Simulation summary

## Sr2AgAs in Fm-3m
HSE results
theoretical E_g (direct): 0.518 eV

## BaCuP in P6_3/mmc
HSEsol results
remark: doubtful
theoretical E_g (direct): 0.815 eV

## Sb2O3 (antimony trioxide) in P-42_1c
GGA-PBEsol results
theoretical E_g (direct): 1.869 eV
experiment: Sb2O3 (Pccn): band gap = 3.32 eV (powder, UV-Vis diffuse reflectance)

## Y3GaAlN5 in I4mm
HSE results
theoretical E_g (direct): 1.047 eV
harmonic mean of the directional hole effective masses: 0.444 m_0

## Mg3CdSTe3 in R3m
rev-vdW-DF2 results
theoretical E_g (direct): 1.323 eV

## NaK3TiS4 in P-43m, using the NaAg3TiS4 cell parameters
HSE results
theoretical E_g (direct): 2.404 eV

## BaSe3 (barium triselenide) in P-42_1m
r²SCAN results
theoretical E_g (direct): 1.418 eV
experiment: smallest direct gap = 1.7 eV (powder, optical absorption edge)

## Ba2NF in R-3m
HSEsol+SOC results
theoretical E_g (direct): 1.819 eV

## BN (boron nitride) in Fmm2, pressurized to 1 GPa
DFT-LDA results
theoretical E_g (direct): 4.418 eV
experiment: BN (hexagonal (layered), P63/mmc): smallest direct gap = 6.42 eV (film, 300 K, photocurrent excitation spectroscopy)

## AuZn2AlTe4 in I-42m
HSE results
theoretical E_g (direct): 1.636 eV
harmonic mean of the directional hole effective masses: 0.272 m_0
shear modulus (VRH average): 23.12 GPa
E_Hill: 60.23 GPa
C11: 70.85 GPa
C12: 40.36 GPa

## Ga2SeS in R3m
HSE06+D3(BJ) results
theoretical E_g (direct): 2.245 eV

## Ca4TiN4 in P-1
r²SCAN results
theoretical E_g (direct): 2.061 eV

## MgZnIn4O8 in F-43m
r2SCAN+rVV10 results
theoretical E_g (direct): 2.240 eV

## Ga2Al2P3Sb in C2, pressurized to 3 GPa
r²SCAN results
theoretical E_g (direct): 1.411 eV

## AlNbO4 (aluminum niobate) in I-4m2, (001) biaxial strain, ε = -1%
HSE results
theoretical E_g (direct): 3.139 eV

## β-gallium oxide in C2/m, (001) biaxial strain, ε = +1%
r²SCAN results
theoretical E_g (direct): 2.896 eV
experiment: unstrained Ga2O3 (β, C2/m): smallest direct gap = 4.9 eV (ARPES)

## Ga2Al2As3Sb in C2, -1% biaxial strain in the (001) plane
HSE results
theoretical E_g (direct): 1.537 eV
energy relative to the unstrained structure: 2.040 meV/atom
mean in-plane stress σ_∥ (positive = tensile): -1.353 GPa

## Li2CdSnBr6 in R3
HSE results
theoretical E_g (direct): 3.484 eV

## Si2N2O (disilicon dinitride oxide) in Cmc2_1, (010) biaxial strain, ε = -4.5%
HSE results
theoretical E_g (direct): 7.414 eV

## KLuSe2 in P-3m1, (10-10) biaxial strain, ε = -2%
RS-DDH results
theoretical E_g (direct): 3.854 eV

## GaAlN2 in P4/mmm, uniaxial strain ε = +1.5% along [100]
HSE results
theoretical E_g (direct): 3.363 eV

## RbKZnO2 in I4mm
GGA-PBEsol results
theoretical E_g (direct): 1.996 eV

## InAlB2P4 in Pmm2
r2SCAN+SOC results
theoretical E_g (direct): 0.696 eV

## Li2MgZnH6 in R3
HSE results
theoretical E_g (direct): 3.827 eV

## SrInClBr2 in P21/m, +2.4% biaxial strain in the (001) plane, other dimensions held
HSE12s results
theoretical E_g (direct): 3.782 eV

## CdB2GeO6 in R-3, using the MgB2GeO6 cell parameters
HLE16 results
theoretical E_g (direct): 5.837 eV

## GaAlPSb in Pmm2, (010) biaxial strain, ε = +3%
HSE results
theoretical E_g (direct): 0.634 eV

## NaMgAsO4 in I-4, pressurized to 20 GPa
SCAN+rVV10 results
theoretical E_g (direct): 4.525 eV

## BaSrMgAs2 in Cmc2_1, pressurized to 1 GPa
HISS+SOC results
theoretical E_g (direct): 1.897 eV

## MgCd6Se5Te2 in R3m
HSE results
theoretical E_g (direct): 0.905 eV

## monoclinic yttrium oxide, uniaxial strain ε = +2.25% along [100]
DFT-LDA results
theoretical E_g (direct): 4.105 eV
experiment: unstrained Y2O3 (Ia-3): band gap = 5.7 eV

## PbSn2Te3 in P-3m1
HSE results
theoretical E_g (direct): 0.424 eV